Q: What does r2SCAN+rVV10 give for orthorhombic Cu$_{2}$SnSeS$_{2}$ (space group Cmc2$_{1}$)?
A: The formation energy is -0.39 eV/atom.

Task: estimate the r²SCAN result for tetragonal LaFeB (space group P4/nmm).
Answer: formation energy -0.23 eV/atom

Q: What does r2SCAN+rVV10 give for orthorhombic LiBaYTe$_{3}$ (space group Cmcm)?
A: The formation energy is -1.75 eV/atom.

Q: What does r²SCAN give for tetragonal CaPd$_{4}$P$_{2}$ (space group P4$_{2}$/mnm)?
A: The formation energy is -0.79 eV/atom.

Experiment gives SiAs2 (Pbam) a formation enthalpy of -11.1 kJ/mol (298 K, direct synthesis drop calorimetry).
Task: estimate the r2SCAN+D4 result for orthorhombic SiAs2 (space group Pbam).
Answer: formation energy -0.11 eV/atom

Q: What does r²SCAN give for orthorhombic CdGaPS (space group Pca2$_{1}$)?
A: The formation energy is -0.64 eV/atom.

Task: estimate the r²SCAN result for hexagonal LaIr$_{3}$Ge$_{2}$ (space group P6/mmm).
Answer: formation energy -0.72 eV/atom

Q: What does r²SCAN give for V5Te8 (space group C2/m)?
A: The formation energy is -0.55 eV/atom.

Q: What does vdW-DF-cx give for rhombohedral PbBi$_{2}$Se$_{4}$ (space group R$\bar{3}$m)?
A: The formation energy is -0.43 eV/atom.

Q: What does r²SCAN give for triclinic Li$_{3}$MnCr$_{2}$O$_{6}$ (space group P$\bar{1}$)?
A: The formation energy is -2.34 eV/atom.

Q: What does r2SCAN+rVV10 give for Mg3In2Se6 (space group R3)?
A: The formation energy is -1.08 eV/atom.

Task: estimate the r²SCAN result for orthorhombic Sc$_{3}$IrSi$_{3}$ (space group Pnma).
Answer: formation energy -1.04 eV/atom